Calculated properties

Experiment gives unstrained Cu2GeS3 (Cc) a band gap of 1.59 eV (exciton photoluminescence). At the HISS level, monoclinic Cu2GeS3 (space group Cc) (ε_biax = +1.5% in the (001) plane) shows a theoretical lowest direct band-gap energy E_dir of 1.990 eV, a strain energy per atom of 4.060 meV atom⁻¹ and a half-trace of the in-plane stress tensor (compression negative) of 2.331 GPa.